{"formula": "Sn2MnTiO8", "sg": "Immm", "xc": "PET-OMat-S (machine-learned potential)", "bulk modulus B_0 [GPa]": 177}
{"formula": "ordered KTa0.5Nb0.5O3", "sg": "R3", "xc": "PBEsol+DMFT", "long-time d-shell moment in the paramagnet (maximum over sites) [Bohr magnetons]": 0.000, "largest equal-time local magnetic moment of any d shell [Bohr magnetons]": 1.362}
{"formula": "Ga4Ti2Y", "sg": "I4/mmm", "measured": "a = 6.712, c = 5.484 Å (diffraction)", "xc": "r2SCAN meta-GGA", "cell parameter a [Å]": 6.717, "unit-cell parameter c [Å]": 5.449, "D_calc [g/cm^3]": 6.261, "average nearest-neighbor distance [Å]": 2.698}
{"formula": "SrB2Se4", "sg": "Cccm", "xc": "DFT (PBEsol)", "Voigt–Reuss–Hill shear modulus [GPa]": 23.11, "E_VRH [GPa]": 58.07, "isotropic Poisson ratio (VRH)": 0.257, "polycrystalline longitudinal elastic wave velocity v_l [km s⁻¹]": 3.918, "polycrystalline transverse sound velocity [km s⁻¹]": 2.242}
{"formula": "MgGeN2", "sg": "R-3m", "case": "+1% [11-20] uniaxial strain", "xc": "DFT (PBEsol)", "strain-induced change in total energy [meV atom⁻¹]": 1.082, "stress along the uniaxial loading direction (positive for tension) [GPa]": 3.787}
{"formula": "B5N3PAs", "sg": "Imm2", "xc": "PET-OMat-S (machine-learned potential)", "Voigt–Reuss–Hill shear modulus [GPa]": 163.7, "E_VRH [GPa]": 397.1, "isotropic Poisson ratio (VRH)": 0.213, "empirically predicted hardness H_V [GPa]": 24.72, "polycrystalline longitudinal elastic wave velocity v_l [km s⁻¹]": 10.59, "polycrystalline transverse sound velocity [km s⁻¹]": 6.395}
{"formula": "NiWO4", "sg": "P2/c", "case": "+2% biaxial strain in the (001) plane, other dimensions held", "xc": "PBEsol+DMFT", "remark": "not the ground state", "long-time d-shell moment in the paramagnet (maximum over sites) [Bohr magnetons]": 1.872, "largest equal-time local magnetic moment of any d shell [Bohr magnetons]": 1.910}
{"formula": "VKBrCl5", "sg": "Imm2", "xc": "vdW-DF3-opt1", "calculated energy gap [eV]": 0.27}
{"formula": "Hg4At3Br5", "sg": "Cm", "xc": "r2SCAN+D3(BJ)", "highest Gamma-point phonon wavenumber of the calculated cell [1/cm]": 231.4, "ΔH_mix relative to HgAt2 (Cmc21) and HgBr2 (Cmc21) [meV atom⁻¹]": 8.125}
{"formula": "AlZr2", "sg": "I4/mcm", "xc": "HSE06 hybrid DFT", "volume [Å^3/atom]": 21.0}
{"formula": "Li3TaO4", "sg": "I-42m", "xc": "AM05", "remark": "without LO-TO splitting", "highest optical phonon frequency at Γ [1/cm]": 829}
{"formula": "ordered ZnS0.6Se0.2Te0.2", "sg": "R3m", "case": "-1.5% equibiaxial strain in (10-10)", "xc": "r2SCAN meta-GGA", "strain-induced change in total energy [meV atom⁻¹]": 3.893, "⟨σ_∥⟩ (tension positive) [GPa]": -1.926}